When CuMgSb in #194 is calculated with r2SCAN, the density of states within about 0.2 eV of the Fermi energy is 0.113 states/eV per atom.

When Li2PbSn3Te6 in #12 is calculated with HSE06 (remark: doubtful: it includes the strain energy of another functional's geometry), the E_form is -0.5 eV/atom.

When Cu3Sc3Se8Si in #81 (lattice fixed to that of Cu3Ga3SiSe8) is calculated with PBEsol, the theoretical minimum vertical band gap is 1.363 eV.

When Co3Mn5Nb3Zn in #156 is calculated with SevenNet-l3i5 (machine-learned potential), the mean atomic volume is 13 Å3/atom.

We ran PBEsol on MnO6ScTi2 in #146 (remark: doubtful) and found that its E_form is -2.9 eV/atom.

We ran r2SCAN on La3Co2N6 in I4/mmm and found that its mean atomic volume is 13 Å3/atom.

We ran MACE-MPA-0 (machine-learned potential) on Ta5V4W in #123 and found that its shear modulus (VRH average) is 49.49 GPa, its polycrystalline Young's modulus (Hill) is 136.9 GPa, its C11 is 304.6 GPa, its C12 is 140.2 GPa, its C13 is 143.2 GPa and its C33 is 294.5 GPa.

We ran TASK on PtS2Se6Sn3 in #10 and found that its direction-averaged hole mass m_h (harmonic mean) is 0.552 m_e.

We ran BEEF-vdW on CuMnSi4V10 in #121 (10 GPa) and found that its mean atomic volume is 12 Å3/atom.

We ran MACE-MPA-0 (machine-learned potential) on CrCuRbTe2 in #119 and found that its C44 is 11.60 GPa, its Hill-averaged Poisson ratio is 0.253, its polycrystalline longitudinal sound velocity is 2.780 km/s, its shear sound speed (polycrystalline) is 1.599 km/s and its θ_D from elastic constants is 171.3 K.

When Al2AsSb in Aem2 is calculated with PBEsol, the average electron effective mass is 0.29 m_e.

When Br2Ga in #12 (6 GPa) is calculated with GW (G0W0@r2SCAN), the theoretical minimum vertical band gap is 4.419 eV and the median energy of optical transitions is 8.815 eV.

When IrMn3 in #139 is calculated with PBEsol, the lattice parameter a is 3.572 angstrom, the c is 14.29 angstrom, the density is 13.00 g/cc, the mean distance to the closest neighbouring atom is 2.512 angstrom, the minimum first-shell distance around Ir is 2.521 angstrom and the longest Ir bond length in the first coordination shell is 2.532 angstrom. In experiments on IrMn3 (L12 (AuCu3 type), Pm-3m), the density is 11070 kg/m³, or 11.07 g/cm³.

We ran HSE06 on MgNi2O4 in Cmcm (on the lattice of MgTi2O4) and found that its magnetization M is 0.3 μB per atom.

When YSb2O4Cl in P4/mmm is calculated with r2SCAN (remark: without LO-TO splitting), the highest optical phonon frequency at Γ is 567 cm-1.

We ran PBEsol on AgAl3CoPt in #139 and found that its theoretical band gap is 0.0 eV.

When Cr2HgO4 in #141 (under biaxial strain of -3% in the (100) plane) is calculated with r2SCAN, the magnetization M is 0.0 μB per atom.

When As4HgMg4Zn in #156 (uniaxial strain ∥ [0001]: -4.5%) is calculated with r2SCAN, the theoretical minimum vertical band gap is 0.616 eV.

When In2PAs in P-3m1 is calculated with HSE12s, the density of states within about 0.4 eV of the Fermi energy is 0.263 states/eV per atom.

We ran LDA on MoV4 in #166 and found that its density of states within about 0.2 eV of the Fermi energy is 1.393 states/eV per atom.

We ran PBEsol on BeCd6S3Te4 in #160 (remark: doubtful: the gap is so narrow that the bands may be crossed or inverted) and found that its theoretical band gap is 0.1 eV.

When RuRh3Al4 in P4/mmm is calculated with HSE06, the E_form is -1.3 eV/atom.

We ran PBEsol on double perovskite NiO6Sr2W in #87 (uniaxial strain ∥ [001]: -1%) (remark: doubtful) and found that its direction-averaged hole mass m_h (harmonic mean) is 0.711 m_e.

We ran MACE-MPA-0 (machine-learned potential) on Mg7O8Sn in #166 and found that its E_form is -2.6 eV/atom.

We ran LDA on CoIr3 in #139 and found that its density of states within about 0.2 eV of the Fermi energy is 1.229 states/eV per atom, its Fermi-surface average of v_F is 4.229 10⁵ m/s and its largest on-site spin moment is 0.000 μ_B.

When F6K2Li in #189 is calculated with PBEsol, the mean atomic volume is 14 Å3/atom.

When AuW3 in #223 (uniaxial strain ∥ [111]: -0.8%) is calculated with HISS (remark: doubtful), the density of states within about 0.2 eV of the Fermi energy is 0.576 states/eV per atom.

When Li9BiSb2 in Immm (+0.75% biaxial strain in the (001) plane) is calculated with DD-r2SCANH, the theoretical minimum vertical band gap is 1.580 eV.

When ZnV2O6 in Amm2 is calculated with PBEsol, the theoretical band gap is 1.4 eV. Measurements on ZnV2O6 (C2/m) find a band gap of 2.09 eV (powder, diffuse reflectance).

We ran SCAN on AlCl6Fr2K in #225 and found that its mean atomic volume is 30 Å3/atom.

When B2 PY is calculated with RPA@r2SCAN, the E_form is -1.2 eV/atom. In the lab, PY (NaCl type, Fm-3m) shows a formation enthalpy of -73.7 kcal/mol.

We ran PBEsol+D3(BJ) on C10Cl8 in P21/c (remark: doubtful: it includes the strain energy of another functional's geometry) and found that its E_form is 0.0 eV/atom.